Calculated properties

compound  symmetry  case  theory  remark  result  expt.
CoSc3N  Pm-3m  -  HSE06  -  magnetic moment 0.16 μB/atom  -
Sr2CaInC  P4/mmm  -  HSE12s  without LO-TO splitting  highest zone-center phonon 299 cm-1  -
ScAsS2  P1  -  GGA-PBEsol  -  lattice constant a 3.687 Å; lattice constant b 6.406 Å; lattice constant c 8.005 Å; density 3.346 g/cm³; mean distance to the nearest neighbour 2.401 Å  -
RbKNaRhH6  P3m1  -  HSE06  -  calculated band gap 4.45 eV  -
BaPdO3  P63mc  +1.2% uniaxial strain along [11-20]  GW (G₀W₀@HSE06)  -  calculated band gap 3.90 eV  -
SiO2  Pna21  -  HSE06  -  calculated band gap 7.62 eV  SiO2 (phase not stated): band gap 9.0 eV (indirect)
HfMoWO8  P3m1  -  rVV10  doubtful: it relaxed to a cell whose proportions differ from the given one's by over 8%  electron effective mass 0.95 m_e  -
Cd4Cu  I4/mmm  keeping the Au4Cu lattice  HSE12  -  density of states within about 0.2 eV of the Fermi level 0.213 states/eV per atom  -
Ta2WMoN4  Pmm2  -  MACE-MPA-0 (machine-learned potential)  -  volume 10.4 Å³/atom  -
Hf2Ir  I4/mcm  -  HSE06  without LO-TO splitting  highest zone-center phonon 196 cm-1  -
Hf3SnO8  I-42m  -  HSE06  doubtful: the cell and its end members may not have kept one structure  energy of mixing from HfO2 and SnO2 in the P42/nmc structure -11.21 meV/atom  -
CaYIr4  F-43m  biaxially strained by +2% in the (001) plane  GGA-PBEsol  -  lowest optical phonon at the zone centre (negative if imaginary) 62.51 cm⁻¹  -
ordered Sc0.25Ga0.5Al0.25N  Cmmm  (010) biaxial strain, ε∥ = +3%, ε⊥ = 0  r²SCAN  -  mean distance to the nearest neighbour 2.094 Å; shortest distance from Ga to its first shell of neighbours 2.120 Å; longest distance from Ga to its first shell of neighbours 2.200 Å  -
hexagonal dilithium peroxide  P63/mmc  biaxially strained by +1% in the (11-20) plane  GGA-PBEsol  -  volume 8.1 Å³/atom  unstrained LiO (P63/mmc): volume 8.37 Å³/atom (diffraction)
diindium trioxide (In2O3)  Pmma  -  GGA-PBEsol  -  density 6.975 g/cm³; mean distance to the nearest neighbour 2.117 Å; lattice constant a 7.473 Å; lattice constant b 3.391 Å; lattice constant c 5.216 Å; mean distance from the In site to its first shell of neighbours 2.185 Å  In2O3 (bcc, Ia-3): density 7.18 g/cm³
MgHg3O4  Cmmm  -  HSE06  -  formation energy -0.67 eV/atom  -
LiAgSe  Cmme  -  r2SCAN-L  -  hole mass (harmonic mean over directions) 0.526 m_e  -
CsLi2SeCl  I4mm  -  GGA-PBEsol  -  volume 24.8 Å³/atom  -
Ti2PtAu  P4/mmm  -  MS-PBEl  -  density of states within about 0.2 eV of the Fermi level 1.052 states/eV per atom; mean Fermi velocity 3.916 10⁵ m/s  -
CdZnSnSe4  I-4  -  WC  -  calculated smallest direct gap 0.670 eV  -
MoCo2  Immm  +2% biaxial strain in the (001) plane  r2SCAN+rVV10  -  density of states within about 0.2 eV of the Fermi level 0.787 states/eV per atom; mean Fermi velocity 3.564 10⁵ m/s; spin polarisation near the Fermi level -34.63 %; largest spin moment on one atom 1.481 μB  -
ordered Cd0.75Hg0.25SbAs0.25P0.75  Cm  -  MACE-MPA-0 (machine-learned potential)  -  volume 26.5 Å³/atom  -
Pd7Cu  Fm-3m  -  LAK  doubtful  density of states within about 0.2 eV of the Fermi level 1.603 states/eV per atom  -
Ti3Nb2Zn  Cmmm  on the lattice of Ti3Mo2Zn  GGA-PBEsol  doubtful  electron-phonon coupling constant λ 1.271; electrons' mean free path at 300 K 1.391 nm  -
Sr3Al2As3P  C2  +2.4% uniaxial strain along [100]  GGA-PBEsol  without LO-TO splitting  highest zone-center phonon 388 cm-1  -
BaLaCuSe4  I4mm  -  GGA-PBEsol  -  elastic constant C33 114.0 GPa; elastic constant C44 29.33 GPa; Poisson's ratio (Hill average) 0.316; longitudinal speed of sound in a polycrystal 3.993 km/s; transverse speed of sound in a polycrystal 2.070 km/s; elastic Debye temperature 238.2 K  -
fluorite-type strontium dichloride  -  biaxially strained by -3% in the (001) plane  HSE06@PBE  -  calculated smallest direct gap 6.667 eV  unstrained SrCl2 (Fm-3m): band gap 7.5 eV
Ti6FeRuRh4  I4/mmm  -  GGA-PBEsol  -  density of states within about 0.4 eV of the Fermi level 0.939 states/eV per atom; shear modulus (Hill average) 69.71 GPa; Young's modulus (Hill average) 188.5 GPa; highest zone-centre vibration of the computed cell 300.5 cm⁻¹; energy of mixing from Ti3FeRh2 and Ti3RuRh2 in the P4/mmm structure 4.244 meV/atom; Poisson's ratio (Hill average) 0.352  -
ZnGa2Se2  R-3m  -  PBEsol0  -  calculated smallest direct gap 2.129 eV  -
ordered PtIn0.25Ga0.75Ge  P-43m  -  GGA-PBEsol  -  volume 18.2 Å³/atom  -
AgAu2TeSe3I  Cm  -  PET-OMAD-S (machine-learned potential)  -  volume 27.1 Å³/atom  -
ZrPt2S6  C2/m  -  rVV10  -  lowest optical phonon at the zone centre (negative if imaginary) -50.39 cm⁻¹  -